Simulation summary

r2SCAN-L gives orthorhombic YbAu3 (No. 59) (remark: doubtful: it includes the strain energy of another functional's geometry) a formation energy per atom of -0.7 eV per atom. r2SCAN predicts that Rb2AgBiCl6 (I4/m) has a reciprocal of the direction-averaged inverse hole effective mass of 0.543 mₑ. vdW-DF-C09 predicts that orthorhombic Cs2LiSb (No. 63) has an electron effective mass m* of 0.17 mₑ. r2SCAN+SOC gives the v(Ti)^{0} defect in orthorhombic TiNbW4N6 (No. 25) (48-atom cell, from the pure elements) an E_f of 1.9 eV. PBEsol gives hexagonal V4InC2Sb (No. 187) a density of electronic states g(E) within roughly 0.2 eV on either side of the Fermi level of 0.768 states/eV per atom, a Hill-averaged shear modulus G_H of 77.45 GPa, a modulus of elasticity (Hill average) of 197.4 GPa, an elastic tensor component C11 of 227.6 GPa, an elastic tensor component C12 of 62.48 GPa and an elastic tensor component C13 of 123.2 GPa. r2SCAN+SOC predicts that the Ge(Ta) defect in trigonal tantalum disilicide (No. 151) (1 in 9) (remark: doubtful: it includes the strain energy of another functional's geometry) has a substitution energy E_sub of 5.0 eV. HSE06 gives the (100) surface of Y6SiTe3S2 (C2/m) (10.0 Å film) a density of electronic states g(E) within roughly 0.2 eV on either side of the Fermi level of 0.465 states/eV per atom. HSE06 gives a neutral Al-on-Co antisite in Co2AlGe (P4/mmm) (32-atom cell, from the pure elements) (remark: doubtful: it includes the strain energy of another functional's geometry) an E_f of 1.8 eV. PET-OMat-S (machine-learned potential) predicts that tetragonal Rh5CoAl4 (No. 123) has an elastic tensor component C44 of 115.9 GPa, a polycrystalline Poisson's ratio ν (Hill average) of 0.291, a polycrystalline longitudinal sound velocity of 6.173 km s⁻¹, a polycrystalline transverse sound velocity of 3.350 km s⁻¹ and an elastic Debye temperature θ_D of 468.4 K. optB88-vdW predicts that the Va(Hf)^{0} defect (site 3 of 3) in monoclinic Hf6VC7 (No. 12) (42-atom cell) (remark: doubtful: the average over energy may be far from the value at the Fermi level itself, and can even change the other way) has a density of electronic states g(E) within roughly 0.4 eV on either side of the Fermi level of 0.233 states/eV per atom. TASK predicts that the (100) facet of orthorhombic Ga3Al2P4Sb (No. 44) (7.9 Å film) has a calculated bandgap energy of 1.3 eV. HSE06 gives the Zn(Ga) defect (5-fold site) in tetragonal SrPtCuGa2 (No. 129) (25% Zn) a density of electronic states g(E) within roughly 0.4 eV on either side of the Fermi level of 0.376 states/eV per atom. HSE12s gives tetragonal Hf4ZrC5 (No. 139) a density of electronic states g(E) within roughly 0.2 eV on either side of the Fermi level of 0.091 states/eV per atom. HSE06 gives trigonal LaHfSbO6 (No. 149) a cell volume per atom of 14 Å³/atom. r2SCAN predicts that a neutral Ag vacancy in BaMg6Ag2 (P4/mmm) (36-atom cell) has a density of electronic states g(E) within roughly 0.4 eV on either side of the Fermi level of 0.487 states/eV per atom. PBEsol predicts that the (11-20) facet of trigonal HfNbWC3 (No. 156) (4.7 Å film) has an E_surf of 3.4 J/m^2. vdW-DF2 gives a neutral Sn-on-Si antisite (next to 1 Ge and 3 Si) in Sn6GeSi3 (R3m) (30-atom cell, from the pure elements) (remark: doubtful: it includes the strain energy of another functional's geometry) an E_f of 0.0 eV. r2SCAN predicts that the (11-20) facet of trigonal MgBe2P2 (No. 164) (12.7 Å film) has a VBM depth below vacuum of 4.8 eV. HSE06 predicts that the (101) facet of tetragonal RuNi4Al5 (No. 83) (10.7 Å film) has a density of electronic states g(E) within roughly 0.2 eV on either side of the Fermi level of 0.355 states/eV per atom. r2SCAN predicts that the (110) facet of orthorhombic CrMn2C (No. 63) (5.1 Å film) (remark: doubtful) has a density of electronic states g(E) within roughly 0.2 eV on either side of the Fermi level of 0.394 states/eV per atom, a near-E_F spin polarization of 61.09 % and a largest local spin magnetic moment μ_spin of 3.797 μB. r2SCAN+rVV10 gives the (10-10) surface of V2Fe (P-3m1) (14.0 Å film) a density of electronic states g(E) within roughly 0.2 eV on either side of the Fermi level of 0.725 states/eV per atom. r2SCAN predicts that a substitutional vanadium impurity at the Ta site in monoclinic TaAu4 (No. 12) (1 in 6) has a density of electronic states g(E) within roughly 0.4 eV on either side of the Fermi level of 0.578 states/eV per atom, a near-E_F spin polarization of 14.28 %, a net μ_spin per cell of 3.39 μB and a largest local spin magnetic moment μ_spin of 2.493 μB. PET-MAD-S 1.6 (machine-learned potential) predicts that monoclinic dipotassium hexafluorozirconate (No. 15) has a cell volume per atom of 14 Å³/atom. Measurements on K2ZrF6 (C2/c) find a volume of 14.49 Å³/atom (295 K, diffraction). TASK gives monoclinic BaGaP2O8 (No. 12) (remark: doubtful: the average over energy may be far from the value at the Fermi level itself, and can even change the other way) a density of electronic states g(E) within roughly 0.4 eV on either side of the Fermi level of 0.699 states/eV per atom. HSE06 predicts that Ir6NiGa5 (Immm) has a density of electronic states g(E) within roughly 0.4 eV on either side of the Fermi level of 0.128 states/eV per atom, a near-E_F spin polarization of -1.17 % and a largest local spin magnetic moment μ_spin of 1.326 μB. PET-OMat-S (machine-learned potential) predicts that tetragonal Zr2VMnGe2 (No. 115) has a lowest ω_opt(Γ) (< 0 if imaginary) of 101.9 1/cm. HISS gives the (100) facet of monoclinic YSc2N3 (No. 11) (16.9 Å film) a calculated bandgap energy of 1.0 eV. PBE0 predicts that monoclinic Fe2Te3Se (No. 6) has a calculated largest gap near E_F of 1.857 eV and a calculated E_LUMO − E_HOMO of 1.857 eV. PBEsol predicts that the v(Pd)^{0} defect (4-fold site) in tetragonal La2Pd3AgGe4 (No. 115) (30-atom cell) has a density of electronic states g(E) within roughly 0.4 eV on either side of the Fermi level of 0.485 states/eV per atom. r2SCAN gives the (001) surface of YScIr (Pnma) (8.6 Å film) a mean nearest-neighbor separation of 2.675 Å, a film thickness t from the outermost nuclear positions of 7.297 Å and a shortest interatomic distance of 2.618 Å. r2SCAN gives Zr substituting for Gd in GdH2O2Cl (P21/m) (1 in 4) a net μ_spin per cell of 22 μB and a largest local spin magnetic moment μ_spin of 6.770 μB. PET-MAD-S 1.6 (machine-learned potential) predicts that monoclinic BeCu3Se2Te2 (No. 5) has a polycrystalline transverse sound velocity of 1.632 km s⁻¹ and an elastic Debye temperature θ_D of 196.7 K.